Ba2CdP2 (Cmc21) by r2SCAN+rVV10 -> ρ 4.93 g/cm³, formation energy with respect to competing phases -48 meV per atom, atomization energy per atom 3.66 eV/atom
Cs2CaSc2S5 (R3m) by HSE06 -> calculated band gap E_g 1.76 eV
CsPbBi (C2221) by r2SCAN -> ρ 6.87 g/cm³, formation energy with respect to competing phases -50 meV per atom, atomization energy per atom 2.35 eV/atom
NiCl2 (R-3m) by PBE -> maximum local magnetic moment 1.48 Bohr magnetons, saturation magnetization 0.00 T, lowest energy among non-FM spin configurations, referenced to FM 0.0 meV per magnetic atom [experiment: ordered moment = 2.11 μB (CdCl2 type, for Ni)]
MnSO4 (I41/amd) by PBE -> average volume per atom 11.7 Å³/atom [experiment: MnSO4 (Cmcm): volume = 12.09 Å³/atom (diffraction)]
EuPb3 (Pm-3m) by PBE -> ΔH_f -0.41 eV/atom [experiment: formation enthalpy = -41.94 kcal/mol (AuCu3 type, 298 K, DTA)]
GdC4 (C2/m) by r2SCAN -> average volume per atom 11.6 Å³/atom
Nb4O5 (Cmmm) by PBE -> G-modulus 108 GPa, tensile modulus 277 GPa
Cs2RbHgF5 (Pmc21) by HSE06 -> calculated minimum vertical gap between the valence and conduction bands 4.06 eV
EuSbSiO6 (P312) by r2SCAN -> ρ 6.13 g/cm³, atomization energy per atom 5.43 eV/atom
KTaO3 (Pm-3m) by G0W0 with the Bethe-Salpeter equation (from r2SCAN) -> G0W0-BSE energy of the first direct exciton 4.34 eV, calculated E_b of the optical-gap exciton 0.24 eV
LaIr2Si (I41/amd) by PBE -> average volume per atom 19.2 Å³/atom
Ni5PbGeBi (I4mm) by r2SCAN+rVV10 -> ΔH_f -0.06 eV/atom
K2TlH3S3 (R3) by r2SCAN -> average volume per atom 23.1 Å³/atom
SrNi2Si2 (I4/mmm) by r2SCAN -> compression modulus 70 GPa
Rb2CuSb (Cmcm) by HSEsol -> calculated minimum vertical gap between the valence and conduction bands 1.85 eV, ρ 4.20 g/cm³, formation energy with respect to competing phases -15 meV per atom